DFT results

compound & symmetry & method & remark & result & experimental value \\
\hline
daubréelite (FeCr$_2$S$_4$) & - & OFR2 & - & m$_{spin}$(Fe) 2.98 Bohr magnetons; m$_{spin}$(Cr) 2.54 Bohr magnetons & ordered moment = 3.69 μB (for Fe, at 4 K, by neutron diffraction, on a powder), ordered moment = 2.64 μB (cubic spinel, for Cr, 4 K, neutron powder diffraction) \\
Sr$_2$CuO$_2$Br$_2$ & I4/mmm, No. 139 & PBE0 & - & high-frequency dielectric constant ε$_∞$ 3.60 & - \\
defect chalcopyrite CdIn$_2$Te$_4$ & - & revPBE & - & lattice parameter along the a axis 6.524 Å; c-axis length 12.865 Å & a = 6.205, c = 12.4 Å (thiogallate) \\
CsYZnSe$_3$ & Cmcm, No. 63 & PBE+D3 & - & heat of formation -1.44 eV/atom & - \\
β-SrCN$_2$ & - & GGA-PBE & - & lattice parameter along the a axis 4.003 Å; c-axis length 15.158 Å & a = 3.973, c = 15.028 Å (293 K, diffraction) \\
Mn$_4$Nb$_2$O$_9$ & P$\bar{3}$c1, No. 165 & r2SCAN+D4 & - & lattice parameter along the a axis 5.275 Å; c-axis length 14.246 Å & a = 5.177, c = 14.168 Å (diffraction) \\
Ruddlesden-Popper Sr2TiO4 & I4/mmm & PBE+D3 & - & high-frequency dielectric constant ε$_∞$ 4.98 & electronic permittivity = 4.5 (powder, infrared reflectivity fit) \\
CuSiO$_3$·H$_2$O dioptase & - & HSE06 hybrid DFT & - & volume per atom 10.0 Å³ per atom & volume = 9.92 Å³/atom (diffraction) \\
LaVO4 & P21/c & revPBE+D3 & - & highest Γ-point phonon frequency including LO-TO splitting 915 1/cm & - \\
filled skutterudite CeFe4P12 & Im-3 & r2SCANh & - & C$_{33}$ 376 GPa; C$_{44}$ 144 GPa; C$_{66}$ 144 GPa & - \\
half-Heusler MnPtSn & - & rev-vdW-DF2 & - & m$_{spin}$(Mn) 3.67 Bohr magnetons & ordered moment = 3.52 μB (cubic half-Heusler, for Mn, 2 K, powder neutron diffraction) \\
Sr2CaWO6 & P21/c & rev-vdW-DF2 & - & volume per atom 13.9 Å³ per atom & volume = 13.84 Å³/atom (293 K, diffraction) \\
cubic SrTiO$_3$ & Pm$\bar{3}$m, No. 221 & B3LYP & - & lattice parameter along the a axis 3.928 Å & a = 3.905 Å (cubic perovskite, bulk) \\
FeBr$_2$ & P$\bar{3}$m1, No. 164 & PBE+D3 & D3 may have made this false & heat of formation -0.46 eV/atom & formation enthalpy = -249.8 kJ/mol (298 K) \\
post-perovskite CaIrO$_3$ & - & PBE+D3 & - & m$_{spin}$(Ir) 0.31 Bohr magnetons & - \\
CdCr$_2$Se$_4$ spinel & - & PBEsol, at 300 K with vibrations, on the crystal relaxed again in that & - & volume per atom 21.9 Å³ per atom & volume = 22.12 Å³/atom (diffraction) \\
tetragonal TlS & I4/mcm, No. 140 & r2SCAN0 & - & volume per atom 26.6 Å³ per atom & volume = 25.76 Å³/atom (diffraction) \\
Zn2PN3 & Cmc21 & GGA-PBEsol & - & lattice parameter along the a axis 9.296 Å; b 5.431 Å; c-axis length 4.939 Å & a = 9.418, b = 5.44, c = 4.948 Å (powder X-ray diffraction, on the paper's own axes) \\
Na$_2$B$_8$O$_{13}$ & P2$_1$/c, No. 14 & B3LYP & - & heat of formation -2.63 eV/atom & formation enthalpy = -5902.8 kJ/mol (298 K) \\
HgSO$_4$ & Pmn2$_1$, No. 31 & r2SCAN+D3 & - & volume per atom 12.7 Å³ per atom & volume = 12.65 Å³/atom (diffraction) \\
trigonal Li$_2$ZrF$_6$ & - & RPBE & the highest of several in any direction & Γ-point LO phonon wavenumber 576 1/cm & - \\
W18O49 & P2/m & DFT-LDA & - & lattice parameter along the a axis 13.945 Å; b 3.765 Å; c-axis length 17.585 Å; crystallographic angle β 110.57 ° & a = 18.329, b = 3.784, c = 14.037 Å (polycrystal, powder X-ray diffraction, on the paper's own axes) \\
NiO & Fm-3m & PBE+U & - & static relative permittivity 13.9 & static permittivity = 11.8 (rocksalt) \\
Cu$_3$SbSe$_4$ & I$\bar{4}$2m, No. 121 & r2SCAN0 & - & heat of formation -0.34 eV/atom & formation enthalpy = -178.6 kJ/mol (powder, 298 K, EMF) \\